Compound, Space group, Case, Theory, Remark, Cell volume per atom [Å3/atom], experimental value
ordered Hf0.5Ti0.5O2, Pmmm, uniaxially strained by -0.75% along [010], PET-OMat-S (machine-learned potential), -, 12, -
ordered In0.75Ga0.25As, Amm2, under 2 GPa, MACE-MPA-0 (machine-learned potential), -, 27, -
beta-calcium, -, -, DFT (PBEsol), -, 41, "Ca (Fm-3m): volume 43.93 Å³/atom (298 K, diffraction)"
VNb, P21/m, -, DFT (PBE), -, 16, -
WMoS4, P-6m2, -, r2SCAN+D3(BJ)-ATM, -, 18, -
ordered K0.5Li0.5NbO3, R3, -, DFT (PBE), -, 16, -
tetragonal perovskite lead titanate, -, uniaxially strained by -1.6% along [110], DFT (PBEsol), -, 13, "unstrained PbTiO3 (P4mm): volume 12.62 Å³/atom (298 K, diffraction)"
Si3C, R3m, at 5 GPa, GFN1-xTB (tight binding), doubtful: it relaxed to a cell whose proportions differ from the given one's by over 8%, 16, -
SrCd2As2, P-3m1, -, DFT (PBEsol), -, 25, -
rock-salt lanthanum nitride, -, (001)-plane biaxial strain: +3%, PBE+D3(BJ), -, 19, unstrained LaN (Fm-3m): volume 18.30 Å³/atom (diffraction)
hcp ruthenium, P63/mmc, -, rSCAN, -, 13, volume 13.57 Å³/atom (diffraction)
Li2SrSnS4, I-42m, -, DFT (PBE), -, 23, "volume 21.94 Å³/atom (296 K, diffraction)"